DFT results

Mn2Ni4PtPd in Pmmm, +2.25% biaxial strain in the (001) plane by PBEsol => total magnetic moment per atom 1.2 μB per atom
orthorhombic Cu₂GeTe₃ (copper germanium telluride) in Immm by PET-MAD-S 1.6 (machine-learned potential) => E_form 0.1 eV per atom [observed: Cu2GeTe3 (phase not stated): formation enthalpy = -92 kJ/mol (298 K, EMF)]
rhombohedral Pt₂NiSi₃ (platinum nickel silicide) in R3m by PBEsol => cell volume per atom 15 Å³/atom
MnNbS4 in P2/m by LDA (remark: doubtful: it relaxed to a cell whose proportions differ from the given one's by over 8%) => total magnetic moment per atom 0.3 μB per atom
rhombohedral KLaIn₂Cl₆ (potassium lanthanum indium chloride) in R3 by WC (remark: doubtful: it includes the strain energy of another functional's geometry) => E_form -1.7 eV per atom
triclinic Sb₄O₂S₂TeSe in P1̄, P1̄ ordered phase, 67% dissimilar pairs by MACE-MPA-0+D3(BJ) (machine-learned potential) => ΔE vs. Cm order 3.311 meV per atom
orthorhombic NaSr₂Pb₂B₃N₆ in Fmmm by AM05 (remark: doubtful) => hole effective mass (harmonic mean over directions) 0.551 m₀
monoclinic C₁₆H₆S₆ in C2/c, under an applied pressure of 6 GPa by HSE06+D3(BJ) => cell volume per atom 10 Å³/atom [observed: C16H6S6 (C2/c) at ambient pressure: volume = 12.73 Å³/atom (160 K, diffraction)]
monoclinic InBiS (indium bismuth sulfide) in C2/m by r2SCAN+D3(BJ) => E_form -0.5 eV per atom
TlInF2 in Amm2 by HSE06 => cell volume per atom 23 Å³/atom
W4Mo3 in R-3m, +2.4% biaxial strain in the (0001) plane by PBEsol => calculated energy gap 0.0 eV
orthorhombic Hf₂OF₅ in Immm by r2SCAN => mass density 5.740 g/cc, mean nearest-neighbour (NN) spacing 2.015 angstrom, lattice parameter along the a axis 5.342 angstrom, lattice parameter b 6.273 angstrom, c 8.079 angstrom, mean Hf-site bond distance (CN = 6) 2.048 angstrom
hexagonal Zr₅Ge (zirconium germanide) in P6̄2m by r2SCAN => mass density 6.742 g/cc, mean nearest-neighbour (NN) spacing 3.024 angstrom, lattice parameter along the a axis 5.502 angstrom, c 4.968 angstrom, mean Zr-site bond distance (CN = 12) 3.142 angstrom
C4H12F4O2S2Sn2 in P-1, at 3 GPa by rVV10 (remark: without LO-TO splitting) => highest-frequency Γ mode without LO–TO splitting 3120 cm⁻¹
Ge4H11NO2Te in Pmn21 by TASK => CBM effective mass 1.51 m₀
cubic Au-Ag compound AuAg in Pm3̄m by WC => cell volume per atom 17 Å³/atom
tetragonal Mn₂CuCoSe₄ (manganese copper cobalt selenide) in P4̄2m by MACE-MPA-0 (machine-learned potential) => E_form -0.3 eV per atom
rhombohedral Ta₂BSe₂ in R3̄m by rev-vdW-DF2 => calculated energy gap 0.0 eV
rhombohedral Cr₅Ga₂C₃ (chromium gallium carbide) in R3̄m by PBEsol => mass density 7.030 g/cc, mean nearest-neighbour (NN) spacing 2.078 angstrom, lattice parameter along the a axis 2.845 angstrom, c 44.03 angstrom, average distance from the Cr site to the atoms in its nearest-neighbour shell 1.966 angstrom
monoclinic Ga₂F₃ (gallium fluoride) in C2/m by PBEsol => calculated energy gap 2.0 eV
ScTiFe2 in P4/mmm by PBEsol (remark: doubtful) => spin polarization ratio near the Fermi energy -36.91 %
MgPb2Sn2Te5 in R3m by r2SCAN => E_form -0.5 eV per atom
orthorhombic barium silicide, +3.6% (100) biaxial strain, out-of-plane dimension fixed by PBEsol => hole effective mass (harmonic mean over directions) 0.495 m₀, E(ε) − E(0) 17.88 meV per atom, mean in-plane normal stress in the tension-positive convention 2.619 GPa
cubic Mg₂RuH₆ (magnesium ruthenium hydride) in Fm3̄m, under an applied pressure of 3 GPa by r2SCAN (remark: doubtful) => hole effective mass (harmonic mean over directions) 7.307 m₀
CdZn2Se2Te in P3m1 by HSE06 => calculated min. direct gap 0.756 eV, hole effective mass (harmonic mean over directions) 0.342 m₀
monoclinic W₆Si₃C₂N in P2, under biaxial strain of -0.5% in the (001) plane by r2SCAN => maximum distance from C to its first-shell neighbors 2.198 angstrom
cubic ZnGa₂Se₄ (zinc selenogallate) in Fd3̄m, uniaxial strain ε = -4.5% along [110] by HSE06 => calculated energy gap 1.1 eV [observed: unstrained ZnGa2Se4 (phase not stated): band gap = 2.2 eV (298 K, approximate; structure uncertain)]
tetragonal CuTlO₂ (copper thallium oxide) in P4̄m2 by BEEF-vdW => bulk modulus B 69 GPa
tetragonal Fe-Pt-Ni compound FePt₂Ni in P4/mmm by PBEsol+SOC => total magnetic moment per atom 1.0 μB per atom
Zr3CrSi4C8 in P1 by WC => calculated energy gap 0.0 eV
Hg3Zn3Se4Te2 in P3m1 by r2SCAN => cell volume per atom 28 Å³/atom
orthorhombic caesium lead bromide, uniaxial strain ε = +2% along [001] by TASK => calculated energy gap 4.4 eV